First-principles data

In experiments on BaF2 (Fm-3m), the bulk modulus is 58.12 GPa (298 K, ultrasonic pulse superposition). At the r2SCAN, Reuss's bound at 300 K level, cubic barium fluoride (Fm-3m, No. 225) shows a r2SCAN Reuss-averaged bulk modulus at 300 K of 56.6 GPa. At the r2SCAN, Reuss's bound at 300 K level, rhombohedral Nb3TiO6 (R-3, No. 148) shows a r2SCAN Reuss-averaged bulk modulus at 300 K of 159.3 GPa. At the r2SCAN, Reuss's bound at 300 K level, CaGa2N2 (R-3m) shows a r2SCAN Reuss-averaged bulk modulus at 300 K of 129.3 GPa. At the r2SCAN, Reuss's bound at 300 K level, zinc rhodium oxide spinel shows a r2SCAN Reuss-averaged bulk modulus at 300 K of 194.0 GPa. According to r2SCAN, Reuss's bound at 300 K, YPtSbO6 (P312) has a r2SCAN Reuss-averaged bulk modulus at 300 K of 152.9 GPa. According to r2SCAN, Reuss's bound at 300 K, orthorhombic Zn2CoMn (Immm, No. 71) has a r2SCAN Reuss-averaged bulk modulus at 300 K of 110.9 GPa. According to r2SCAN, Reuss's bound at 300 K, tetragonal ordered Ba0.5Sr0.5F2 (I4_1/amd, No. 141) has a r2SCAN Reuss-averaged bulk modulus at 300 K of 61.8 GPa. At the r2SCAN+rVV10, Reuss's bound at 300 K level, Cu4Mn13Al11Te32 (P-4) shows a r2SCAN Reuss-averaged bulk modulus at 300 K of 39.3 GPa. When HfO2 (PbCl2 type, Pnma) is measured, the bulk modulus is 340 GPa. At the r2SCAN, Reuss's bound at 300 K level, anatase hafnium oxide shows a r2SCAN Reuss-averaged bulk modulus at 300 K of 189.9 GPa. At the r2SCAN, Reuss's bound at 300 K level, Sc4Ir7Ge6 (Im-3m) shows a r2SCAN Reuss-averaged bulk modulus at 300 K of 186.1 GPa. According to r2SCAN, Reuss's bound at 300 K, rhombohedral calcium zirconium borate (R-3, No. 148) has a r2SCAN Reuss-averaged bulk modulus at 300 K of 111.1 GPa. At the r2SCAN, Reuss's bound at 300 K level, trigonal Zr4ScB4C3 (P-3m1, No. 164) shows a r2SCAN Reuss-averaged bulk modulus at 300 K of 208.2 GPa. At the r2SCAN, Reuss's bound at 300 K level, CoAlO3 (R3c) shows a r2SCAN Reuss-averaged bulk modulus at 300 K of 254.5 GPa. When NbO2 (tetragonal, I41/a) is measured, the bulk modulus is 234.19 GPa (296 K, isothermal, Hill average from single-crystal constants, ultrasonic pulse). According to r2SCAN, Reuss's bound at 300 K, monoclinic niobium dioxide (P2_1/c, No. 14) has a r2SCAN Reuss-averaged bulk modulus at 300 K of 221.6 GPa. According to r2SCAN, Reuss's bound at 300 K, LiZn3 (Pnma) has a r2SCAN Reuss-averaged bulk modulus at 300 K of 57.2 GPa. In the lab, YVO4 (I41/amd) shows a bulk modulus of 130 GPa (powder, high-pressure X-ray diffraction in nitrogen). According to r2SCAN, Reuss's bound at 300 K, wakefieldite (yttrium orthovanadate) has a r2SCAN Reuss-averaged bulk modulus at 300 K of 133.1 GPa.